Compound	Symmetry	Case	experiment	Method	Remark	Result
ZrNb2MoN4	P2/m	uniaxial strain ε = +0.8% along [010]	-	PBEsol	-	density of states within about 0.2 eV of the Fermi level 0.290 states/eV per atom; energy relative to the unstrained cell 0.779 meV/atom; uniaxial stress, positive in tension 2.965 GPa
WTiO4	Cmmm	+2.4% uniaxial strain along [001]	-	PBE	-	density of states within about 0.2 eV of the Fermi level 0.683 states/eV per atom; energy relative to the unstrained cell 5.234 meV/atom; uniaxial stress, positive in tension 6.208 GPa
Mn2NiO3	P-3m1	-2.4% [0001] uniaxial strain, lateral dimensions fixed	-	PBE	-	density of states within about 0.2 eV of the Fermi level 1.031 states/eV per atom; spin polarisation near the Fermi level -30.91 %; largest spin moment on one atom 3.958 μB
Li6MoO6	R-3	-	-	PET-MAD-S 1.6 (machine-learned potential)	-	bulk modulus 94 GPa
ScNO4	I-4	-	-	PBEsol	-	density 3.409 g/cm³; mean distance to the nearest neighbour 1.497 Å; lattice constant a 5.176 Å; mean distance from the Sc site to its 4 nearest neighbours 2.119 Å
Ti2PdZn	P4/mmm	-	-	PBEsol	-	density of states within about 0.2 eV of the Fermi level 1.054 states/eV per atom; mean Fermi velocity 2.653 10⁵ m/s
YCr2SbO6	C2/c	-	-	PBE+U	-	formation energy -2.39 eV per atom
KLi3GeO4	P-1	(001) biaxial strain, ε_∥ = -1.5%, ε_⊥ = 0	-	PBE0@PBE	-	calculated band gap 6.35 eV
In6TeSSe4	-	atomically thin sheet, uniaxial strain of +3.2% in the sheet plane, transverse to the shortest primitive vector	-	r²SCAN	-	lattice constant a 4.033 Å; lattice constant b 21.71 Å; mean distance to the nearest neighbour 2.650 Å; height between the outermost atoms 5.549 Å; shortest distance from S to its first shell of neighbours 2.554 Å; longest distance from S to its first shell of neighbours 2.559 Å
In2ScAlO6	P4/mmm	under 10 GPa pressure	-	PBE	-	density of states within about 0.2 eV of the Fermi level 0.293 states/eV per atom
Au4GeSiSb4	Amm2	-	-	PBEsol	-	lattice constant a 12.66 Å; lattice constant b 3.123 Å; lattice constant c 11.64 Å; density 9.932 g/cm³; mean distance to the nearest neighbour 2.602 Å
CaIn2	P63/mmc	-	-	PBE+D3(BJ)	doubtful: it includes the strain energy of another functional's geometry	formation energy -0.49 eV per atom
V2O5	I4/mmm	-	V2O5 (orthorhombic, Pmmn): formation enthalpy -1551 kJ/mol, or -2.296 eV/atom (298 K)	PBE	-	formation energy -2.13 eV per atom
ordered Si0.5Ge0.25Sn0.25	P-4m2	(001)-plane biaxial strain: +1%	-	MS2	-	energy relative to the unstrained cell 1.872 meV/atom; mean in-plane stress, positive in tension 1.298 GPa
LuNbO4	P-4m2	-	-	PET-OMat-S (machine-learned potential)	-	lowest optical phonon at the zone centre (negative if imaginary) -168.6 cm⁻¹
YTaO4	P-4m2	under 4.5 GPa pressure	YTaO4 (P2/c) at ambient pressure: volume 12.21 Å³/atom (diffraction)	PBE	-	volume 11.3 Å³ per atom
CdHgSe2	P-4m2	-	-	Stillinger-Weber (force field)	-	elastic Debye temperature 205.3 K
Hf3SnS8	P2/m	-	-	WC	-	calculated band gap 0.30 eV
VI3O9	P63	-	-	r²SCAN	-	largest spin moment on one atom 1.810 μB
LiBiHfTiO6	F-43m	at 9 GPa	-	HSE06	-	calculated band gap 2.72 eV
FePtNi6	Cmcm	(010)-plane biaxial strain: +1.5%	-	EAM (force field)	-	energy relative to the unstrained cell 5.155 meV/atom; mean in-plane stress, positive in tension 4.851 GPa
LiBS2	P3m1	+2% uniaxial strain along [0001], other dimensions held	-	GW (G0W0 from PBE)	-	calculated band gap 1.92 eV
rutile-type FeF2	-	+1.12% [110]/[001] shear strain	unstrained FeF2 (P42/mnm): ordered moment 4 μB (for Fe, 23 K)	HSE06	-	calculated smallest direct gap 3.772 eV; largest spin moment on one atom 3.451 μB
Si7C	P-43m	(111)-plane biaxial strain: +1.6%	-	optB88-vdW	-	calculated band gap 0.00 eV